Within PET-OMat-S (machine-learned potential), chalcopyrite CdSiSb2 is found to have a mean atomic volume of 31.3 A^3/atom.
Bi2OS2 (P4/nmm, tetragonal) (+1.5% biaxial strain in the (110) plane) was studied in MACE-MPA-0+D3(BJ) (machine-learned potential), where its strain energy per atom equals 4.533 meV atom⁻¹ and its average in-plane stress (σxx + σyy)/2 (tensile > 0) equals 2.161 GPa.
cesium hydride (P63/mmc, hexagonal) was studied in GGA-PBEsol, where its mean atomic volume equals 29.5 A^3/atom. Experimentally, CsH (Fm-3m) has a volume of 32.40 Å³/atom (diffraction).
BeCd3Se2Te2 (C2, monoclinic) was studied in r²SCAN, where its computed Eg equals 1.49 eV.
Within PET-OMat-S (machine-learned potential), CaLaRuNi (Amm2, orthorhombic) is found to have a formation enthalpy of -0.11 eV/atom.
RbAu2PS4 (I222, orthorhombic) was studied in HSE, where its crystal density equals 4.787 g cm⁻³, its mean nearest-neighbor separation equals 2.321 Å, its cell parameter a equals 6.122 Å, its unit-cell edge length b equals 8.279 Å, its lattice parameter c equals 8.742 Å and its average nearest-neighbor distance at the 2-coordinate S site equals 2.197 Å.
AlScGe2O7 (C2, monoclinic) was studied in GGA-PBEsol, where its Debye characteristic temperature from elastic data equals 445.3 K.
Within GGA-PBEsol, LaNi4Si (Cmmm, orthorhombic) is found to have a N(E) within ~0.2 eV of EF of 0.619 states/eV per atom, a direction-averaged Drude plasma frequency of 3.964 eV and a (ρλ)_avg over directions of 11.37 10⁻¹⁶ Ω m².
KMgP (P4/nmm, tetragonal) was studied in PET-OMAD-S (machine-learned potential), where its formation enthalpy equals -0.66 eV/atom.
HfTiZnIn (P4mm, tetragonal) was studied in LDA, where its N(E) within ~0.2 eV of EF equals 0.913 states/eV per atom and its average Fermi velocity equals 2.725 10⁵ m/s.
ScPtGa (P-62m) was studied in PET-MAD-S 1.6 (machine-learned potential), where its Voigt–Reuss–Hill shear modulus equals 41.93 GPa, its VRH-averaged elastic modulus E equals 112.5 GPa, its second-order elastic constant C11 equals 204.2 GPa, its second-order elastic constant C12 equals 97.65 GPa, its second-order elastic constant C13 equals 108.4 GPa and its second-order elastic constant C33 equals 109.8 GPa.
LaSc2O4I (P4/mmm, tetragonal) was studied in HSE, where its CBM effective mass equals 0.70 m_0.
Within r²SCAN, Sr2CaAg3 (P4/mmm, tetragonal) is found to have a crystal density of 5.308 g cm⁻³, a mean nearest-neighbor separation of 3.261 Å, a cell parameter a of 3.849 Å, a lattice parameter c of 11.38 Å and a mean first-shell distance at the Ag site of 3.476 Å.
Within HSE06+D3(BJ), 1T-niobium ditelluride (-0.5% uniaxial strain along [1-100]) is found to have a softest optical mode frequency at q = 0 (negative if unstable) of 122.2 cm⁻¹.
Within GGA-PBEsol, Mg2Hg2SSe3 (P3m1, trigonal) is found to have a formation enthalpy of -0.70 eV/atom.
Within PET-OMAD-S (machine-learned potential), Ba2La2Te3S (Cm) is found to have a K0 of 47 GPa.